Computed values

compound, theory, atomic volume [A^3/atom], observed
beta-HgI2, r2SCAN+rVV10, 39.2, volume 40.75 Å³/atom (diffraction)